First-principles data

r2SCAN+SOC run on tetragonal Al2Y3 (space group P4/mbm, No. 127), neutral H in an interstitial position, supercell size: 30 atoms finished: density of states within about 0.4 eV of the Fermi level = 0.985 states/eV per atom
DFT-LDA run on triclinic BiS2Sc (space group P1, No. 1), neutral H in an interstitial position, 32-atom host supercell, chemical potentials taken from the elemental phases (remark: doubtful: it includes the strain energy of another functional's geometry) finished: formation energy = -0.22 eV
HSE06 hybrid DFT run on LiMnIrO6 (space group P312) (remark: doubtful: the run may have ended in a false, metastable or unconverged electronic or spin state) finished: density of states within about 0.2 eV of the Fermi level = 0.088 states/eV per atom, spin polarisation near the Fermi level = -98.71 %, largest spin moment on one atom = 2.626 μB
r2SCAN+SOC run on tetragonal RhRuZr4 (space group P4/mmm, No. 123), (101) slab, thickness t = 6.2 Å finished: density of states within about 0.2 eV of the Fermi level = 0.832 states/eV per atom
r2SCAN+D3(BJ)-ATM run on orthorhombic Ca2O4V (space group Pbam, No. 55) finished: volume = 11.8 Å³ per atom
GLLB-SC run on rhombohedral silicon monophosphide (space group R-3m, No. 166), isolated sheet, 2 layers thick finished: calculated band gap = 2.10 eV; vs lab value: bulk SiP (Cmc21): band gap = 1.71 eV
r2SCAN+D4 run on trigonal AsIn2P (space group P3m1, No. 156), substitutional Te on the P site (site 3 of 4), on 1 of 12 sublattice sites (remark: doubtful) finished: substitution energy = 0.79 eV
HSE06 hybrid DFT run on orthorhombic Pb4Se2SnTe3 (space group Imm2, No. 44) finished: volume = 32.1 Å³ per atom
HSE06 hybrid DFT run on tetragonal HfMgZnZr (space group P4mm, No. 99), substitutional Ta on the Hf site, on 1 of 8 sublattice sites finished: substitution energy = 0.88 eV
DFT (PBEsol) run on tetragonal GaGeMn (space group P4/nmm, No. 129), substitutional Cd on the Mn site, on 1 of 8 sublattice sites finished: density of states within about 0.4 eV of the Fermi level = 0.585 states/eV per atom, spin polarisation near the Fermi level = -32.52 %, net spin moment of the cell = 10.63 μB, largest spin moment on one atom = 2.197 μB
r2SCAN meta-GGA run on PtPdNi2 (space group R-3m), (11-20) surface, 6.7 Å film finished: surface energy = 2.03 J/m²
r2SCAN meta-GGA run on tetragonal CoFe (space group P4mm, No. 99), neutral missing Co atom (site 3 of 4), supercell size: 32 atoms finished: density of states within about 0.4 eV of the Fermi level = 0.433 states/eV per atom, spin polarisation near the Fermi level = -39.90 %, net spin moment of the cell = 73.97 μB, largest spin moment on one atom = 3.112 μB